{"formula": "PdNb", "sg": "P4/mmm", "xc": "BLYP", "remark": "doubtful: it includes the strain energy of another functional's geometry", "enthalpy of formation [eV/atom]": -0.2}
{"formula": "Cr3Si-type Mo3Si", "xc": "MS2", "enthalpy of formation [eV/atom]": -0.3, "experiment": "formation enthalpy = -125.2 kJ/mol (298 K, combustion calorimetry)"}
{"formula": "In5Ag", "sg": "P4/mmm", "xc": "rMS-RPBEl", "remark": "doubtful: it includes the strain energy of another functional's geometry", "enthalpy of formation [eV/atom]": 0.0}
{"formula": "Ta4Hf4TeSe3", "sg": "I4mm", "xc": "r2SCAN+SOC", "remark": "doubtful: it includes the strain energy of another functional's geometry", "enthalpy of formation [eV/atom]": -0.8}
{"formula": "Rh2RuFeLa4Ge8", "sg": "Cm", "xc": "DFT (PBEsol)", "enthalpy of formation [eV/atom]": -0.8}
{"formula": "MgCa2PAs", "sg": "Cmc21", "xc": "DFT (PBEsol)", "enthalpy of formation [eV/atom]": -1.1}
{"formula": "Pt2ScSi", "sg": "Cmcm", "xc": "DFT-LDA", "remark": "doubtful: it includes the strain energy of another functional's geometry", "enthalpy of formation [eV/atom]": -1.2}
{"formula": "Ba2UMnS6", "sg": "Fm-3m", "xc": "SOGGA", "enthalpy of formation [eV/atom]": -1.5}
{"formula": "Cu2WTi3", "sg": "P4/mmm", "xc": "PET-MAD-S 1.6 (machine-learned potential)", "enthalpy of formation [eV/atom]": 0.0}
{"formula": "Al4B4N7P", "sg": "Pm", "xc": "DFT (PBEsol)", "enthalpy of formation [eV/atom]": -0.8}
{"formula": "Hf5ZrC2P2", "sg": "Amm2", "xc": "HSE06 hybrid DFT", "remark": "doubtful: it includes the strain energy of another functional's geometry", "enthalpy of formation [eV/atom]": -1.1}
{"formula": "AuPtCa4", "sg": "C2/c", "xc": "HSE06 hybrid DFT", "remark": "doubtful: it includes the strain energy of another functional's geometry", "enthalpy of formation [eV/atom]": -0.7}
{"formula": "orthorhombic IrSi", "xc": "HSE06 hybrid DFT", "remark": "doubtful: it includes the strain energy of another functional's geometry", "enthalpy of formation [eV/atom]": -0.8, "experiment": "formation enthalpy = -128.8 kJ/mol (powder, high-temperature direct synthesis calorimetry)"}
{"formula": "SnAu3Mg2Sr3", "sg": "Amm2", "xc": "r2SCAN meta-GGA", "enthalpy of formation [eV/atom]": -0.7}
{"formula": "Al3Zn3As2PS3", "sg": "Cm", "xc": "DFT-LDA", "enthalpy of formation [eV/atom]": -0.7}
{"formula": "GaIn3Se2S2", "sg": "Pm", "case": "freestanding sheet, thickness 1 layer", "xc": "rev-vdW-DF2", "enthalpy of formation [eV/atom]": -0.5}